rubidium copper chloride Rb2CuCl4 (Cmce); revPBE; formation enthalpy -1.3 eV atom⁻¹
anti-CdCl2-type Y2C; HSE; formation enthalpy -0.4 eV atom⁻¹
rutile TiO2 (P4_2/mnm), at the r2SCAN geometry; mTASK; computed direct band gap 2.83 eV; vs experiment: smallest direct gap 3.2 eV (rutile)
rubidium copper vanadium sulfide Rb2CuVS4 (Fddd); RPBE; average volume per atom 31 Å^3/atom; vs experiment: volume 26.55 Å³/atom (293 K, diffraction)
o-LiBH4; MS2; average volume per atom 8 Å^3/atom
type-I clathrate K4Si23; rVV10; average volume per atom 21 Å^3/atom; vs experiment: volume 20.24 Å³/atom (diffraction)
Ba2V4Te3O18 (C2/c); GGA-PBEsol; cell parameter a 20.011 Å; cell parameter along the b axis 5.579 Å; c-axis length 14.647 Å; ∠(a, c) 99.16 degrees
calcium nitride Ca2N (R-3m); rev-vdW-DF2; bulk modulus K 37 GPa; vs experiment: bulk modulus 45 GPa (synchrotron powder XRD in a diamond-anvil cell at room temperature)
CsOH (Cmc2_1); vdW-DF2; formation enthalpy -1.4 eV atom⁻¹; vs experiment: CsOH (Cmcm): formation enthalpy -417.2 kJ/mol (298 K)
CsCl-type TiCo; RPBE; spin magnetic moment μS on the titanium atom 0.08 Bohr magnetons; spin magnetic moment μS on the cobalt atom 1.07 Bohr magnetons
Ti2CS (P6_3/mmc); revPBE+D3; stiffness matrix element C33 394 GPa; stiffness matrix element C44 199 GPa; stiffness matrix element C66 131 GPa
Fe2B2O5 (P-1); r2SCAN0 (remark: in its own antiferromagnetic order); magnetization M 0.0 μB per atom
calcium gallium oxide CaGa2O4 (Pna2_1); revPBE; average volume per atom 14 Å^3/atom; vs experiment: volume 12.69 Å³/atom (diffraction)
Hf5Sn3 intermetallic (P6_3/mcm); PET-OMat (a learned potential that was trained on PBE), at its own relaxed structure and not DFT's; average volume per atom 22 Å^3/atom; vs experiment: volume 22.19 Å³/atom (diffraction)
CeVO4 (I41/amd); HSEsol; spin magnetic moment μS on the cerium atom 0.94 Bohr magnetons
chromium nitride Cr2N (P-31m); r2SCAN-L; spin magnetic moment μS on the chromium atom 1.57 Bohr magnetons